DFT results

hexagonal AgCl (P6<sub>3</sub>mc, #186) by GW (G0W0 from LDA) => calculated lowest direct band-gap energy E<sub>dir</sub> 2.936 eV; vs measured: AgCl (phase not stated): smallest direct gap = 5.46 eV (4.2 K, exciton peak plus binding energy, optical absorption)
orthorhombic Hf<sub>2</sub>O<sub>8</sub>TiZr (Pmm2, #25) by PBE+U => calculated lowest direct band-gap energy E<sub>dir</sub> 2.675 eV
cubic Al<sub>4</sub>MgO<sub>8</sub>Zn (F-43m, #216) by mBJ => calculated lowest direct band-gap energy E<sub>dir</sub> 6.214 eV
trigonal Cd<sub>2</sub>HgSeTe<sub>2</sub> (P3m1, #156) by DFT-HSE06 => calculated lowest direct band-gap energy E<sub>dir</sub> 0.582 eV
trigonal Ge<sub>2</sub>SbScTe<sub>5</sub> (P3m1, #156), uniaxial [11-20] strain of +1% by GW (G0W0 from PBE) => calculated lowest direct band-gap energy E<sub>dir</sub> 0.550 eV
trigonal AlGaN<sub>3</sub>Sc (P3m1, #156) by HSEsol => calculated lowest direct band-gap energy E<sub>dir</sub> 3.256 eV
BaNO₂Ta (P4/mmm, No. 123) by DFT-PBEsol => calculated lowest direct band-gap energy E<sub>dir</sub> 0.223 eV
γ-Mg<sub>2</sub>O<sub>4</sub>Si by PBE+D3(BJ) => calculated lowest direct band-gap energy E<sub>dir</sub> 5.079 eV; vs measured: Mg2O4Si (forsterite, Pnma): band gap = 7.8 eV
KCdAs (P4/nmm) by DFT-r2SCAN => calculated lowest direct band-gap energy E<sub>dir</sub> 0.696 eV
triclinic KMoS<sub>2</sub> (P-1, #2), uniaxial [100] strain of -2% by HSE03 => calculated lowest direct band-gap energy E<sub>dir</sub> 1.344 eV
trigonal LiNaO<sub>4</sub>Ta<sub>2</sub> (P-3m1, #164) by DFT-HSE06 => calculated lowest direct band-gap energy E<sub>dir</sub> 2.610 eV
SrAl2TiO6 (P4/mmm) by DFT (LDA) => calculated lowest direct band-gap energy E<sub>dir</sub> 0.831 eV
rhombohedral In<sub>2</sub>LaO<sub>6</sub>Sc (R32, #155) by DFT-PBEsol => calculated lowest direct band-gap energy E<sub>dir</sub> 2.937 eV
tetragonal BaO<sub>3</sub>Ti (P4mm, #99) by GW (G0W0 from PBE) => calculated lowest direct band-gap energy E<sub>dir</sub> 3.706 eV; vs measured: smallest direct gap = 3.05 eV (tetragonal, single crystal, 298 K, from k^2 extrapolation, optical absorption edge)
rhombohedral Ba<sub>3</sub>O<sub>6</sub>W (R-3, #148) by rSCAN => calculated lowest direct band-gap energy E<sub>dir</sub> 3.387 eV
wurtzite BeSe (P63mc) by DFT-HSE06 => calculated lowest direct band-gap energy E<sub>dir</sub> 5.056 eV; vs measured: BeSe (zincblende, F-43m): smallest direct gap = 5.5 eV (direct gap at zone centre)
tetragonal Br<sub>6</sub>K<sub>2</sub>PbSn (P4/mmm, #123), at a pressure of 2 GPa by B3LYP => calculated lowest direct band-gap energy E<sub>dir</sub> 1.407 eV
rhombohedral HLiO<sub>6</sub>Ta<sub>2</sub> (R3, #146), at a pressure of 5 GPa by PBE0@PBE => calculated lowest direct band-gap energy E<sub>dir</sub> 6.190 eV
CdZnGe4O10 (Amm2), -2.4% biaxial strain in the (001) plane by DFT (LDA) => calculated lowest direct band-gap energy E<sub>dir</sub> 1.523 eV
monoclinic O<sub>5</sub>SnW (Pm, #6), uniaxial [100] strain of +2.4% by GW (G0W0 from PBE) => calculated lowest direct band-gap energy E<sub>dir</sub> 2.768 eV
tetragonal Fe<sub>2</sub>Si<sub>3</sub> (P-4c2, #116), in the unit cell of Ru<sub>2</sub>Si<sub>3</sub> by r2SCAN+rVV10 => calculated lowest direct band-gap energy E<sub>dir</sub> 0.291 eV
trigonal Bi<sub>2</sub>GeS<sub>7</sub>Sb<sub>2</sub> (P3m1, #156) by HSEsol => calculated lowest direct band-gap energy E<sub>dir</sub> 0.920 eV
orthorhombic GeO<sub>4</sub>Si (P2<sub>1</sub>2<sub>1</sub>2, #18), +1.2% (100) biaxial strain by HSE06@PBE => calculated lowest direct band-gap energy E<sub>dir</sub> 4.865 eV
orthorhombic AlAsInP (Pmm2, #25), -3% (001) biaxial strain by GLLB-SC => calculated lowest direct band-gap energy E<sub>dir</sub> 2.075 eV
rhombohedral MgO<sub>2</sub>Zn (R-3m, #166), +1.5% (0001) biaxial strain by DFT-PBEsol => calculated lowest direct band-gap energy E<sub>dir</sub> 2.414 eV; vs measured: MgO2Zn (alloy, P63mc): band gap = 4.5 eV (film)
Ga4AlP5 (I-4) by DFT-PBEsol => calculated lowest direct band-gap energy E<sub>dir</sub> 2.074 eV
rhombohedral AgO<sub>3</sub>P (R3m, #160) by PBE+D2 => calculated lowest direct band-gap energy E<sub>dir</sub> 1.604 eV
HfZr2TiO8 (Cmm2) by DFT-PBEsol => calculated lowest direct band-gap energy E<sub>dir</sub> 2.632 eV
HfS<sub>4</sub>Sn, free-standing 2D crystal, in the unit cell of TiSnS<sub>4</sub> by DFT-PBE => calculated lowest direct band-gap energy E<sub>dir</sub> 1.100 eV
monoclinic InS (C2/m, #12), +3% (010) biaxial strain by DFT-r2SCAN => calculated lowest direct band-gap energy E<sub>dir</sub> 1.459 eV; vs measured: unstrained InS (orthorhombic, Pnnm): smallest direct gap = 2.58 eV (single crystal, 10 K, optical absorption)
SrCd2As2 (P-3m1), on the lattice of SrCd2P2 by r2SCAN+rVV10 => calculated lowest direct band-gap energy E<sub>dir</sub> 0.964 eV
rhombohedral AlGa<sub>5</sub>P<sub>6</sub> (R3, #146) by PBE0@PBE => calculated lowest direct band-gap energy E<sub>dir</sub> 2.801 eV